First-principles data

As measured, unstrained Ag2V3S6Te (P-62m) has a volume of 17.74 Å³/atom (293 K, diffraction). At the PBEsol level, Ag$_2$V$_3$S$_6$Te [P$\bar{6}$2m, hexagonal] ([1$\bar{1}$00] axis strained uniaxially by -2.4%) shows an atomic volume of 17 A^3/atom.

As measured, MgO (Fm-3m) has a volume of 9.34 Å³/atom (diffraction). According to SCAN, wurtzite MgO [P63mc] has an atomic volume of 12 A^3/atom.

At the PBE level, TaVO$_4$ [Cmmm, orthorhombic] (AFM, alternating (110) planes) shows an atomic volume of 11 A^3/atom.

At the GFN1-xTB (tight binding) level, Bi4SSeTe4 [C2/m] (at p = 4 GPa) shows an atomic volume of 26 A^3/atom.

As measured, Ta3N5 (Cmcm) has a volume of 12.82 Å³/atom (diffraction). At the PBE level, anosovite-type Ta$_3$N$_5$ shows an atomic volume of 13 A^3/atom.

According to PBEsol, GaBSF$_4$ [F$\bar{4}$3m, cubic] has an atomic volume of 12 A^3/atom.

At the PBE+D3(BJ) level, ordered AlAs$_{0.5}$Sb$_{0.5}$ [R3m, rhombohedral] shows an atomic volume of 26 A^3/atom.

At the SevenNet-l3i5 (machine-learned potential) level, HfZrVN$_3$ [Imm2, orthorhombic] ((001) biaxial strain, ε = +1%) shows an atomic volume of 11 A^3/atom.

According to SevenNet-l3i5 (machine-learned potential), YNbO2S2 [P-4m2] has an atomic volume of 17 A^3/atom.

In experiments on ScAlO3 (Pnma) at ambient pressure, the volume is 9.30 Å³/atom (283 K, diffraction). According to SevenNet-l3i5 (machine-learned potential), ScAlO3 [C2/c] (at 12 GPa) has an atomic volume of 9 A^3/atom.

According to CHGNet 0.3.0 (machine-learned potential), GeSi2N4 [Imma] (+1.2% uniaxial strain along [100]) has an atomic volume of 9 A^3/atom.

According to PET-OMat-S (machine-learned potential), Ga$_4$Al$_4$N$_7$As [Pm, monoclinic] (under 1.5 GPa pressure) has an atomic volume of 12 A^3/atom.

At the PBE+D3 level, Ge2CO2 [I-4m2] (-2% biaxial strain in the (001) plane) shows an atomic volume of 12 A^3/atom.

At the PET-OMat-S (machine-learned potential) level, Na$_2$Mn$_2$AsSb [P4mm, tetragonal] ([110] axis strained uniaxially by +1.2%) (remark: doubtful: it relaxed to a cell whose proportions differ from the given one's by over 8%) shows an atomic volume of 20 A^3/atom.

At the GFN1-xTB (tight binding) level, Ga4As3N [P-43m] shows an atomic volume of 21 A^3/atom.

According to r2SCAN, Pb$_2$ZrHfO$_6$ [R3m, rhombohedral] ([0001] axis strained uniaxially by -0.8%) has an atomic volume of 14 A^3/atom.

In the lab, unstrained Mo3P (I-42m) shows a volume of 14.46 Å³/atom (173 K, diffraction). At the PBEsol level, Mo$_3$P [I$\bar{4}$2m, tetragonal] ([100] axis strained uniaxially by -0.8%) shows an atomic volume of 14 A^3/atom.

As measured, unstrained KLiTe (P4/nmm) has a volume of 30.12 Å³/atom (diffraction). At the r2SCAN+D3(BJ) level, KLiTe [P4/nmm, tetragonal] ((001) biaxial strain, ε = +1.5%) shows an atomic volume of 30 A^3/atom.

At the PET-OMat-S (machine-learned potential) level, PdPtSi$_2$ [P2$_1$/m, monoclinic] shows an atomic volume of 15 A^3/atom.

At the PET-MAD-S 1.6+D3(BJ) (machine-learned potential) level, Tl$_3$AlGa$_2$S$_3$Se$_3$ [Cm, monoclinic] shows an atomic volume of 26 A^3/atom.

According to LDA, MgSiN2 [R3m] has an atomic volume of 11 A^3/atom.

According to LDA, chalcopyrite MgSiAs2 [I-42d] has an atomic volume of 23 A^3/atom.

At the MACE-MPA-0 (machine-learned potential) level, Fe$_3$Co$_2$Ni$_7$ [P$\bar{4}$m2, tetragonal] shows an atomic volume of 11 A^3/atom.

At the MACE-MPA-0 (machine-learned potential) level, ordered W$_{0.5}$Mo$_{0.5}$Co$_3$ [P$\bar{6}$m2, hexagonal] ([11$\bar{2}$0] axis strained uniaxially by +1%) shows an atomic volume of 12 A^3/atom.

According to GFN1-xTB (tight binding), Ge$_5$Si [Imm2, orthorhombic] ((001) biaxial strain, ε = +0.75%) has an atomic volume of 24 A^3/atom.

According to rigid-ion Morse (force field), ordered Mg$_{0.75}$Zn$_{0.25}$O [Pm$\bar{3}$m, cubic] ((001) biaxial strain, ε = +0.8%) has an atomic volume of 10 A^3/atom.

Experiment gives AlSb (F-43m) a volume of 28.86 Å³/atom (diffraction). At the PBE level, AlSb [F-43m] shows an atomic volume of 30 A^3/atom.

Experiment gives unstrained TiO2 (P42/mnm) a volume of 10.38 Å³/atom (diffraction). According to PET-OMat-S (machine-learned potential), TiO$_2$(B) ((001) biaxial strain, ε = +0.8%) has an atomic volume of 12 A^3/atom.

When unstrained Mn2V2O7 (C2/m) is measured, the volume is 12.85 Å³/atom (diffraction). At the MACE-MPA-0 (machine-learned potential) level, thortveitite-type Mn$_2$V$_2$O$_7$ ([010] axis strained uniaxially by -1.2%) shows an atomic volume of 13 A^3/atom.

According to PBE, ordered HgS$_{0.5}$Te$_{0.5}$ [P3m1, trigonal] has an atomic volume of 32 A^3/atom.

In the lab, SiC (P63mc) shows a volume of 10.34 Å³/atom (diffraction). At the Tersoff (force field) level, 2H-SiC shows an atomic volume of 10 A^3/atom.

At the PBE level, FeRu [P4/mmm, tetragonal] ([100] axis strained uniaxially by +1%) (remark: doubtful) shows an atomic volume of 12 A^3/atom.